Computed values

Crystal & Symmetry & Case & Method & Remark & Result & experiment \\
\hline
Sr$_2$Cu$_2$O$_5$ & Pbam & -3% axial strain in the [001] direction & r²SCAN & - & lattice constant a 5.532 Å; lattice constant b 11.02 Å; lattice constant c 3.592 Å; density 5.797 g/cm³; mean distance to the nearest neighbour 2.015 Å; shortest distance from O to its first shell of neighbours 1.841 Å & Sr2Cu2O5 (Pbam): a = 5.424, b = 10.837, c = 3.731 Å (powder X-ray diffraction, on the paper's own axes) \\
BaAgPTe4 & I-4 & - & MGGAC & - & reflectance at 589 nm 17.93 %; refractive index at 589 nm 2.417; extinction coefficient at 589 nm 0.324; refractive index at 193 nm 1.848; extinction coefficient at 193 nm 1.430 & - \\
La$_2$ScTe & R$\bar{3}$m & - & HSE & - & elastic constant C13 27.61 GPa; elastic constant C33 69.08 GPa; elastic constant C44 34.08 GPa; Poisson's ratio (Hill average) 0.255; longitudinal speed of sound in a polycrystal 3.593 km/s; transverse speed of sound in a polycrystal 2.062 km/s & - \\
Co$_5$Mo$_3$ & P4/mmm & - & r²SCAN+rVV10 & - & density of states within about 0.4 eV of the Fermi level 0.730 states/eV per atom; spin polarisation near the Fermi level -22.40 %; largest spin moment on one atom 1.898 μB & - \\
ScNi$_2$Ga & Cmcm & - & GGA-PBEsol & - & energy of formation -0.54 eV per atom & - \\
CoRu$_5$ & Amm2 & - & r²SCAN & doubtful & volume 13.1 Å³ per atom & - \\
PbHg3SSe3 & P3m1 & -3% biaxial strain in the (0001) plane & PBE0 & doubtful & calculated smallest direct gap 1.293 eV & - \\
CsRbPtH$_4$ & I$\bar{4}$m2 & +2% axial strain in the [100] direction & r²SCAN & - & calculated smallest direct gap 2.997 eV & - \\
SbSc$_3$Se$_6$ & P2$_1$/m & - & N12-SX & - & calculated smallest direct gap 1.611 eV & - \\
NaZn$_4$As$_3$ & P4/mmm & - & HSE & - & calculated smallest direct gap 0.834 eV & - \\
K2AgMnBr6 & C2/m & spins alternating (010) planes & HSE & - & largest spin moment on one atom 4.121 μB & - \\
In$_5$Bi$_3$S$_3$ & Pmm2 & - & r²SCAN & - & volume 35.4 Å³ per atom & - \\